{"compound": "Co3InN", "space_group": "Pm-3m", "method": "r2SCAN", "highest mode slope [cm-1/GPa]": 5.6, "highest mode Gruneisen parameter": 2.15, "least Gruneisen parameter of modes from 50 cm-1": 1.4, "bulk modulus [GPa]": 211}
{"compound": "YMnSi", "space_group": "P4/nmm", "method": "r2SCAN", "highest mode slope [cm-1/GPa]": 5.5, "highest mode Gruneisen parameter": 1.54, "least Gruneisen parameter of modes from 50 cm-1": 0.7, "bulk modulus [GPa]": 85}
{"compound": "tetragonal lithium iron arsenide (LiFeAs)", "space_group": "P4/nmm", "method": "r2SCAN", "highest mode slope [cm-1/GPa]": 14.1, "highest mode Gruneisen parameter": 2.15, "least Gruneisen parameter of modes from 50 cm-1": 0.7, "bulk modulus [GPa]": 51, "lab value": "bulk modulus 57.3 GPa (powder, X-ray diffraction in a helium-loaded diamond anvil cell)"}
{"compound": "hexagonal NdAuGe", "space_group": "P6₃mc", "method": "r2SCAN", "highest mode slope [cm-1/GPa]": 3.2, "highest mode Gruneisen parameter": 1.46, "least Gruneisen parameter of modes from 50 cm-1": 1.12, "bulk modulus [GPa]": 86}
{"compound": "YCu3V4O12", "space_group": "C2/m", "method": "r²SCAN+U", "highest mode slope [cm-1/GPa]": 3.4, "highest mode Gruneisen parameter": 1.22, "least Gruneisen parameter of modes from 50 cm-1": 0.5, "bulk modulus [GPa]": 232}
{"compound": "Mg2P2Se6", "space_group": "R-3", "method": "r²SCAN+rVV10", "highest mode slope [cm-1/GPa]": 3.1, "highest mode Gruneisen parameter": 0.14, "least Gruneisen parameter of modes from 50 cm-1": 0.1, "bulk modulus [GPa]": 23}
{"compound": "TbFe2B2", "space_group": "I4/mmm", "method": "r2SCAN", "remark": "In frozen waves, with the same functional and other k-points, the mode nearest to the one at 322 cm⁻¹ lies at 306, so that frequency is doubtful", "highest mode slope [cm-1/GPa]": 3.4, "highest mode Gruneisen parameter": 0.85, "bulk modulus [GPa]": 135}
{"compound": "rhombohedral ScFe₆Ge₄", "space_group": "R-3m", "method": "r2SCAN", "highest mode slope [cm-1/GPa]": 3.7, "highest mode Gruneisen parameter": 1.58, "least Gruneisen parameter of modes from 50 cm-1": 0.8, "bulk modulus [GPa]": 139}
{"compound": "BaCa6O(PO4)4", "space_group": "R-3m", "method": "r2SCAN", "highest mode slope [cm-1/GPa]": 6.1, "highest mode Gruneisen parameter": 0.56, "least Gruneisen parameter of modes from 50 cm-1": -2.6, "bulk modulus [GPa]": 99}
{"compound": "rhombohedral MnCr₃Se₈", "space_group": "R-3m", "method": "r²SCAN+rVV10", "highest mode slope [cm-1/GPa]": 4.8, "highest mode Gruneisen parameter": 0.72, "least Gruneisen parameter of modes from 50 cm-1": 0.5, "bulk modulus [GPa]": 40}
{"compound": "hexagonal SrIn₂P₂", "space_group": "P6₃/mmc", "method": "r²SCAN+rVV10", "highest mode slope [cm-1/GPa]": 5.2, "highest mode Gruneisen parameter": 1.06, "least Gruneisen parameter of modes from 50 cm-1": 0.6, "bulk modulus [GPa]": 59}
{"compound": "ζ-Mn2N", "space_group": "Pbcn", "method": "r2SCAN", "remark": "In frozen waves, with the same functional and other k-points, the mode nearest to the one at 492 cm⁻¹ lies at 472, so that frequency is doubtful; In frozen waves, with the same functional and other k-points, the mode nearest to the one at 493 cm⁻¹ lies at 472, so that frequency is doubtful; In frozen waves, with the same functional and other k-points, the mode nearest to the one at 504 cm⁻¹ lies at 472, so that frequency is doubtful; In frozen waves, with the same functional and other k-points, the mode nearest to the one at 513 cm⁻¹ lies at 538, so that frequency is doubtful", "highest mode slope [cm-1/GPa]": 6.2, "highest mode Gruneisen parameter": 1.28, "least Gruneisen parameter of modes from 50 cm-1": 0.8, "bulk modulus [GPa]": 110}
{"compound": "tetragonal NdNi₂Ge₂", "space_group": "I4/mmm", "method": "r2SCAN", "highest mode slope [cm-1/GPa]": 3.4, "highest mode Gruneisen parameter": 1.67, "least Gruneisen parameter of modes from 50 cm-1": 1.51, "bulk modulus [GPa]": 122}
{"compound": "tetragonal Ba₂Cu₂CoO₂S₂", "space_group": "I4/mmm", "method": "r2SCAN", "remark": "In frozen waves, with the same functional and other k-points, the mode nearest to the one at 293 cm⁻¹ lies at 311, so that frequency is doubtful", "highest mode slope [cm-1/GPa]": 9.4, "highest mode Gruneisen parameter": 1.66, "least Gruneisen parameter of modes from 50 cm-1": 0.69, "bulk modulus [GPa]": 83}
{"compound": "MnSb2O4", "space_group": "P42/mbc", "method": "r²SCAN+U", "highest mode slope [cm-1/GPa]": 5.6, "highest mode Gruneisen parameter": 0.36, "least Gruneisen parameter of modes from 50 cm-1": -3.4, "bulk modulus [GPa]": 47}
{"compound": "rhombohedral barium hexafluorostannate (BaSnF₆)", "space_group": "R-3", "method": "r2SCAN", "highest mode slope [cm-1/GPa]": 3.4, "highest mode Gruneisen parameter": 0.25, "least Gruneisen parameter of modes from 50 cm-1": 0.16, "bulk modulus [GPa]": 43}
{"compound": "cubic Ni₂VGa", "space_group": "Fm-3m", "method": "r2SCAN", "highest mode slope [cm-1/GPa]": 2.2, "highest mode Gruneisen parameter": 1.95, "least Gruneisen parameter of modes from 50 cm-1": 1.95, "bulk modulus [GPa]": 205}
{"compound": "hexagonal Ti₅P₃", "space_group": "P6₃/mcm", "method": "r2SCAN", "highest mode slope [cm-1/GPa]": 4.8, "highest mode Gruneisen parameter": 1.73, "least Gruneisen parameter of modes from 50 cm-1": -1.0, "bulk modulus [GPa]": 156}
{"compound": "BaIn2Te4", "space_group": "Cccm", "method": "r²SCAN+rVV10", "highest mode slope [cm-1/GPa]": 4.2, "highest mode Gruneisen parameter": 0.50, "least Gruneisen parameter of modes from 50 cm-1": 0.1, "bulk modulus [GPa]": 23}
{"compound": "4H-BaRuO3", "space_group": "P63/mmc", "method": "r2SCAN", "highest mode slope [cm-1/GPa]": 5.9, "highest mode Gruneisen parameter": 1.02, "bulk modulus [GPa]": 107}
{"compound": "β-WB", "space_group": "Cmcm", "method": "r2SCAN", "highest mode slope [cm-1/GPa]": 3.4, "highest mode Gruneisen parameter": 1.84, "least Gruneisen parameter of modes from 50 cm-1": 1.69, "bulk modulus [GPa]": 359, "lab value": "WB (I41/amd): bulk modulus 381 GPa (powder, radial X-ray diffraction in a diamond anvil cell to 36 GPa)"}
{"compound": "wolframite-type ScNbO4", "space_group": "P2/c", "method": "r2SCAN", "highest mode slope [cm-1/GPa]": 4.3, "highest mode Gruneisen parameter": 0.92, "least Gruneisen parameter of modes from 50 cm-1": -4.0, "bulk modulus [GPa]": 177}
{"compound": "Y2Se2S", "space_group": "Cmcm", "method": "r2SCAN", "highest mode slope [cm-1/GPa]": 6.5, "highest mode Gruneisen parameter": 1.50, "least Gruneisen parameter of modes from 50 cm-1": 0.9, "bulk modulus [GPa]": 74}
{"compound": "monoclinic Bi₂MgO₄", "space_group": "C2/m", "method": "r2SCAN", "highest mode slope [cm-1/GPa]": -1.2, "highest mode Gruneisen parameter": -0.13, "least Gruneisen parameter of modes from 50 cm-1": -0.13, "bulk modulus [GPa]": 57}
{"compound": "tetragonal tungsten(IV) oxide (WO₂)", "space_group": "P4₂/mnm", "method": "r²SCAN+U", "highest mode slope [cm-1/GPa]": 4.8, "highest mode Gruneisen parameter": 1.86, "least Gruneisen parameter of modes from 50 cm-1": -3.9, "bulk modulus [GPa]": 255}
{"compound": "orthorhombic BaAsF₅", "space_group": "Pbcm", "method": "r2SCAN", "highest mode slope [cm-1/GPa]": 0.7, "highest mode Gruneisen parameter": 0.03, "least Gruneisen parameter of modes from 50 cm-1": -0.3, "bulk modulus [GPa]": 26}
{"compound": "Sr2Ru3O8", "space_group": "C2/m", "method": "r2SCAN", "highest mode slope [cm-1/GPa]": 3.9, "highest mode Gruneisen parameter": 0.78, "least Gruneisen parameter of modes from 50 cm-1": -0.7, "bulk modulus [GPa]": 124}
{"compound": "triclinic Ba₂Cu₂AlF₁₂", "space_group": "P-1", "method": "r2SCAN", "highest mode slope [cm-1/GPa]": 5.1, "highest mode Gruneisen parameter": 0.51, "least Gruneisen parameter of modes from 50 cm-1": 0.36, "bulk modulus [GPa]": 64}
{"compound": "orthorhombic MnPd₂", "space_group": "Pnma", "method": "r2SCAN", "highest mode slope [cm-1/GPa]": 3.2, "highest mode Gruneisen parameter": 2.25, "least Gruneisen parameter of modes from 50 cm-1": 1.6, "bulk modulus [GPa]": 153}
{"compound": "tetragonal ZnV₂O₄", "space_group": "I4₁/a", "method": "r²SCAN+U", "highest mode slope [cm-1/GPa]": 5.0, "highest mode Gruneisen parameter": 1.40, "least Gruneisen parameter of modes from 50 cm-1": -0.2, "bulk modulus [GPa]": 188}
{"compound": "orthorhombic Nb₄V₂Si₅", "space_group": "Ibam", "method": "r2SCAN", "highest mode slope [cm-1/GPa]": 3.2, "highest mode Gruneisen parameter": 1.41, "least Gruneisen parameter of modes from 50 cm-1": 1.2, "bulk modulus [GPa]": 203}
{"compound": "cubic yttrium dodecaboride (YB₁₂)", "space_group": "Fm-3m", "method": "r2SCAN", "highest mode slope [cm-1/GPa]": 5.8, "highest mode Gruneisen parameter": 1.21, "least Gruneisen parameter of modes from 50 cm-1": -0.62, "bulk modulus [GPa]": 223}